Computed values

GGA-PBEsol run on CdI2-type nickel ditelluride finished: density of states within about 0.2 eV of the Fermi level = 0.562 states/eV per atom, mean Fermi velocity = 5.621 10⁵ m/s
DFT-LDA run on orthorhombic ordered WGe0.5Si1.5 (Amm2, No. 38), (010)-oriented surface, t_film = 9.1 Å finished: work function = 4.51 eV
GGA-PBEsol run on hexagonal Mo1 N2 Nb1 (P-6m2, No. 187), V_{Mo}^{0}, 36-atom supercell, referenced to the pure elements finished: formation energy = 0.05 eV
PET-OMat-S (machine-learned potential) run on trigonal Al2 N3 Sc1 (P-3m1, No. 164), H_{i}^{0}, 36-atom supercell, referenced to the pure elements finished: formation energy = 1.45 eV
MACE-MPA-0 (machine-learned potential) run on trigonal HgS (mercuric sulfide) (P3221, No. 154), Bi_{S}, 1 of 12 replaced finished: substitution energy = 0.79 eV
DFT-LDA run on Pb2ZrTiO6 (Amm2), (010) surface, 8.0 Å film finished: electron affinity = 3.04 eV
HSE06@PBE run on GeSb2Se2Te2, sheet (remark: doubtful) finished: ionization energy = 4.93 eV
GGA-PBE run on orthorhombic Ag1 Al6 Cu1 (Pmmm, No. 47), Pd_{Cu}, 1 of 4 replaced finished: substitution energy = -1.28 eV
PW91 run on PtNiSiGe (P21), (001) surface, 14.1 Å film finished: work function = 4.65 eV
PET-OMat-S (machine-learned potential) run on bcc chromium metal finished: volume = 11.6 Å³ per atom; vs measured: volume = 11.99 Å³/atom (diffraction)
GGA-PBEsol run on rhombohedral ordered AlAs0.5Sb0.5 (R3m, No. 160), (11-20)-oriented surface, t_film = 8.5 Å (remark: doubtful: it includes the strain energy of another functional's geometry) finished: surface energy = 0.64 J/m²
SCAN run on cubic H6 Mg2 Os1 (Fm-3m, No. 225), (111)-oriented surface, t_film = 11.5 Å finished: ionization energy = 5.31 eV
PBEsol+D3(BJ) run on Mg3Zn3SSe5 (Cm), (010) surface, 18.5 Å film (remark: doubtful: it includes the strain energy of another functional's geometry) finished: surface energy = 0.63 J/m²
GGA-PBE run on hexagonal SiC (carborundum) (P63/mmc, No. 194), (10-10)-oriented surface, t_film = 12.4 Å finished: work function = 5.88 eV; vs measured: SiC (phase not stated): work function = 3.5 eV (effective Richardson value, thermionic emission)
GGA-PBEsol run on Zn6TeS2Se3 (C2), (100) surface, 11.9 Å film finished: electron affinity = 3.85 eV
GGA-PBE run on cubic Be1 Co2 Ti1 (Fm-3m, No. 225), (110)-oriented surface, t_film = 7.9 Å finished: work function = 4.45 eV
GGA-PBE run on orthorhombic B2 Nb1 W1 (Amm2, No. 38) (remark: doubtful: it includes the strain energy of another functional's geometry) finished: formation energy = -0.58 eV per atom
rSCAN run on 4H-germanium, (0001)-oriented surface, film thickness: 13.3 Å, termination: H finished: ionization energy = 4.60 eV
DFT-LDA run on rhombohedral Al2 In1 N5 Sc2 (R3m, No. 160) finished: formation energy = -1.53 eV per atom
HSE06@PBE run on rock-salt magnesium selenide (Fm-3m, No. 225) finished: theoretical band gap = 2.67 eV; vs measured: MgSe (zinc blende, F-43m): band gap = 4.05 eV (300 K)
GGA-PBEsol run on strontium dicarbide-I, (110)-oriented surface, t_film = 11.6 Å finished: electron affinity = 3.03 eV
r2SCAN meta-GGA run on kalsilite (KAlSiO4) (P63), Sb substituting for Si, 1 in 6 finished: lattice constant a = 5.238 Å, lattice constant c = 8.735 Å, mean distance from the doped site to its 4 nearest neighbours = 1.943 Å, change in volume per atom = 2.868 %
GGA-PBEsol run on orthorhombic C1 N1 Ti4 (Cmmm, No. 65), (100)-oriented surface, t_film = 7.1 Å finished: work function = 3.12 eV
GGA-PBEsol run on orthorhombic ordered W0.5Mo0.5 (Imma, No. 74), (001)-oriented surface, t_film = 9.0 Å (remark: doubtful) finished: density of states within about 0.2 eV of the Fermi level = 0.859 states/eV per atom